DFT results

Cd2ZnS2Se (P3m1) | PBE+D3(BJ) | ΔE_f: -0.66 eV atom⁻¹
SrLi₂GeS₄ (I-42m, #121), (001) plane strained biaxially by +0.8% | PET-MAD-S 1.6 (machine-learned potential) | V/N: 21.2 Å³/atom [expt.: unstrained SrLi2GeS4 (I-42m): volume 20.73 Å³/atom (293 K, diffraction)]
RuNb₃CN₂ (I4mm, #107) | PBEsol | ΔE_f: -0.69 eV atom⁻¹
LaRbS₂ (R-3m, #166), (10-10) plane strained biaxially by +2.4%, remaining dimensions unchanged | r2SCAN | low-frequency dielectric constant: 13.1
TaNbO₄ (Cm, #8) | PBE+D3(BJ) | density: 7.567 g/cm^3 | average distance from each atom to its closest neighbor: 2.028 angstrom | lattice parameter along the a axis: 9.906 angstrom | b-axis lattice constant: 2.938 angstrom | c-axis lattice parameter: 5.175 angstrom | conventional unit-cell parameter β: 100.1 degrees
AlGa₅PAs₅ (P3m1, #156), uniaxial strain ε = +1.5% along [1-100] | PBE | lattice parameter along the a axis: 4.062 angstrom | c-axis lattice parameter: 19.84 angstrom | density: 4.619 g/cm^3 | average distance from each atom to its closest neighbor: 2.462 angstrom | shortest As–X distance (X in the first shell): 2.473 angstrom | longest As bond length in the first coordination shell: 2.501 angstrom
Co₉Mg₅P₇ (P-6, #174) | PET-OMat-S (machine-learned potential) | bulk modulus K: 150 GPa
TaPO (P2₁/c, #14) | r2SCAN | ΔE_f: -1.53 eV atom⁻¹
SnTi₂PbO₆ (Fm-3m, #225) | SevenNet-0 (machine-learned potential) | ΔE_f: -2.27 eV atom⁻¹
Ni5AuSn2 (Amm2) | PBEsol | theoretical band gap: 0.00 eV
AuLi (I4₁/amd, #141) | PET-OMat-S (machine-learned potential) | ΔE_f: -0.51 eV atom⁻¹
AgAlMo2O8 (P2), -3% biaxial strain in the (001) plane | PBE | V/N: 11.1 Å³/atom